Computed values

DFT (PBEsol) predicts that Mg_In in In2Zr9Sc (P4/mmm, tetragonal) (1 of 8 replaced) has a D(E) averaged from about 0.4 eV below to about 0.4 eV above EF of 1.086 states/eV per atom. DFT (PBEsol) predicts that Sn_Ga in GaMg3 (Pmmn, orthorhombic) (1 of 8 replaced) has an energy of substitution of -0.03 eV. MS1 predicts that Mn_Ni (q = 0) (site 2 of 2) in Ni3Mn (I4/mmm, tetragonal) (supercell size: 32 atoms) (remark: not the ground state; doubtful: the run may have ended in a false, metastable or unconverged electronic or spin state) has a D(E) averaged from about 0.4 eV below to about 0.4 eV above EF of 0.741 states/eV per atom, a spin polarisation in the vicinity of the Fermi level of -28.27 % and a total magnetic moment per cell of 47.44 μB. HSEsol predicts that the (010) TiScLa2O6 surface (P2_1/c, monoclinic) (thickness t = 8.5 Å) has a net magnetic moment μ of 0.10 μB per atom. r2SCAN meta-GGA gives Mg substituting for Al in ZnAl2Se4 (I-42m) (1 in 10) a calculated widest DOS gap near the Fermi level EF of 2.762 eV and a calculated highest occupied to lowest unoccupied eigenvalue gap of 0.000 eV. When ZnAl2Se4 (I-4) is measured, the band gap is 3.52 eV (at 13 K, by optical spectroscopy, on a single crystal). r2SCAN meta-GGA gives tetragonal AlPt3 (P4/mbm, tetragonal) a length of lattice vector a of 5.471 Å and a cell length c of 7.882 Å. Experiment gives AlPt3 (P4/mbm) a = 5.465, c = 7.804 Å (GaPt3 type, powder XRD with LaB6 standard). r2SCAN meta-GGA predicts that Va_Al (q = 0) (next to 4 Sb) in Al2Ga5As2Sb5 (P1, triclinic) (28-atom host supercell, chemical potentials taken from the elemental phases) (remark: doubtful) has a formation energy E_f of 2.50 eV. rVV10 gives Ge2Bi2S5 (P-3m1) a lowest optical phonon frequency at Γ (imaginary shown as negative) of -88.57 1/cm. r2SCAN meta-GGA gives Va_Ru (q = 0) in IrRuMoO6 (P3m1, trigonal) (supercell size: 36 atoms) a D(E) averaged from about 0.4 eV below to about 0.4 eV above EF of 0.257 states/eV per atom, a spin polarisation in the vicinity of the Fermi level of 33.89 %, a total magnetic moment per cell of 6.537 μB and a maximum atom-resolved spin moment of 1.299 μB. r2SCAN+SOC predicts that the (110) YLaS3 surface (P2_1/m, monoclinic) (thickness t = 10.6 Å) has an EA of 4.25 eV. GW (G₀W₀@r2SCAN) gives AgBC4N4 (P-43m, cubic) a strong optical absorption onset E_onset at 10 μm⁻¹ of 7.559 eV, a reflectance (589 nm) of 4.308 %, an index of refraction at 589 nm of 1.524, an imaginary part of the refractive index at 589 nm of 0.000, an index of refraction at 193 nm of 1.736 and an imaginary part of the refractive index at 193 nm of 0.000. DFT (PBEsol) gives the (11-20) In2AgNi2 surface (P3m1, trigonal) (thickness t = 8.6 Å) (remark: doubtful) a D(E) averaged from about 0.2 eV below to about 0.2 eV above EF of 0.631 states/eV per atom.